Formula; Space group; System; Method; Remark; Result; lab value
SiC; P-6m2; +0.5% uniaxial strain along [11-20]; r²SCAN+rVV10; -; average strain perpendicular to the loading direction -0.097 %; -
W3Mo; Pmm2; -; r2SCAN; -; ΔHf 0.11 eV per atom; -
MgRhF₆; R-3; -; r²SCAN+SOC; -; "maximum local spin moment 0.688 Bohr magnetons; maximum on-site orbital magnetic moment (absolute value) 0.017 Bohr magnetons"; -
wurtzite zinc(II) oxide; P6₃mc; -; DD-r²SCANH; -; calculated VBM–CBM gap 2.77 eV; band gap = 3.4 eV
1T-palladium diselenide; -; +1% uniaxial strain along [0001]; HSE06; without LO-TO splitting; maximum zone-center phonon frequency (no LO-TO splitting) 249 cm^-1; unstrained PdSe2 (orthorhombic puckered pentagonal layered, Pbca): highest zone-centre phonon = 271.5 cm⁻¹ (300 K, Raman)
chalcopyrite zinc silicon arsenide; -; -; PET-OMAD-S (machine-learned potential); -; mean atomic volume 21.4 Å3/atom; -
ZrTi2W; P4/mmm; -; PET-OMat-S (machine-learned potential); without LO-TO splitting; maximum zone-center phonon frequency (no LO-TO splitting) 265 cm^-1; -
TaWSe2Te2; P-6m2; -; optB88-vdW; -; "electronic DOS in a window of about ±0.2 eV centered on the Fermi energy 0.636 states/eV per atom; Hill shear modulus 20.02 GPa; E_VRH 51.48 GPa; elastic stiffness c11 103.6 GPa; elastic stiffness c12 42.02 GPa; elastic stiffness c13 14.67 GPa"; -
CsSiS₃; P-1; -; r²SCAN0; -; calculated VBM–CBM gap 4.23 eV; -
Hf2TiSnSe8; C2/m; -; r²SCAN+D3(BJ); -; mean atomic volume 24.8 Å3/atom; -
WSnO₄; Cmmm; -; PBEsol; -; "ρ_calc 8.491 g cm⁻³; nearest-neighbor distance averaged over all atoms 2.003 Å; unit-cell edge length a 6.798 Å; b lattice parameter 7.011 Å; length of lattice vector c 3.008 Å; average nearest-neighbor distance at the 6-coordinate Sn site 2.100 Å"; -
GeHfO₄; P2₁/c; -; PET-OMAD-S+D3(BJ) (machine-learned potential); -; bulk elastic modulus 227 GPa; GeHfO4 (I41/a): bulk modulus = 242 GPa (high-pressure angle-dispersive powder X-ray diffraction)
InGaAl₂P₄; P-42m; +2.4% uniaxial strain along [001], other dimensions held; GFN1-xTB (tight binding); without LO-TO splitting; maximum zone-center phonon frequency (no LO-TO splitting) 351 cm^-1; -
RbKAuAs; Amm2; -; PBEsol; doubtful; static εr 13.1; -
Hf5Au; Cmmm; -; HSE06; -; softest optical mode frequency at q = 0 (negative if unstable) 66.57 cm^-1; -
Sr₂Hf₃S₈; C2/m; at 4 GPa; DD-r²SCANH; -; calculated VBM–CBM gap 2.92 eV; -
ZrFe₄Co; R3m; -; r2SCAN; -; ΔHf -0.15 eV per atom; -
TaTiSi₄; F222; -; SCAN+rVV10; -; "electronic DOS in a window of about ±0.4 eV centered on the Fermi energy 0.265 states/eV per atom; formation energy referenced to the Fddd phases of TiSi₂ and TaSi₂ -21.07 meV atom⁻¹"; -
Ba₄Pd₃PtTe₄; C2; -; SevenNet-l3i5 (machine-learned potential); -; mean atomic volume 30.3 Å3/atom; -
La2PtAg; P4/mmm; on the lattice of Y2PtAg; HISS; -; calculated VBM–CBM gap 0.00 eV; -
CsIn₃Br₄; Cmmm; -; PBEsol; doubtful; conduction-band effective mass 0.34 m₀; -
Ca3Al2As4; C2/c; +1.2% biaxial strain in the (010) plane; r2SCAN; without LO-TO splitting; maximum zone-center phonon frequency (no LO-TO splitting) 362 cm^-1; -
Ba₃In₂Zn; P4/mmm; -; AM05; -; ΔHf -0.30 eV per atom; -
BaPt₃; R-3m; -3% uniaxial strain along [11-20]; HSE06; -; "electronic DOS in a window of about ±0.2 eV centered on the Fermi energy 0.323 states/eV per atom; ⟨vF⟩ 7.657 10⁵ m/s; total energy per atom referenced to zero strain 19.56 meV atom⁻¹; σ (uniaxial, tension positive) -8.388 GPa"; -
Ge₂SeTe; R3m; +1% biaxial strain in the (0001) plane; HSE06; -; calculated VBM–CBM gap 0.67 eV; -
TaCoCuAl; F-43m; -; mBEEF; -; mean atomic volume 13.0 Å3/atom; -
YHf₂Rh₃; P4/mmm; -; MS-B86bl; -; ΔHf -0.90 eV per atom; -
BaCd2AgSi; I4mm; -; r²SCAN+SOC; -; ΔHf -0.30 eV per atom; -
Sr₂AgO₂Cl; R-3m; -; r2SCAN; -; ΔHf -2.31 eV per atom; -
hcp ruthenium metal; P6₃/mmc; +3% uniaxial strain along [11-20]; PET-OMAD-S (machine-learned potential); -; softest optical mode frequency at q = 0 (negative if unstable) 208.1 cm^-1; -
TaNbCSe₂; P3m1; -; HISS; -; electronic DOS in a window of about ±0.2 eV centered on the Fermi energy 0.189 states/eV per atom; -
Al₅As₂P₃; R3m; -0.75% biaxial strain in the (0001) plane; PBEsol; without LO-TO splitting; maximum zone-center phonon frequency (no LO-TO splitting) 456 cm^-1; -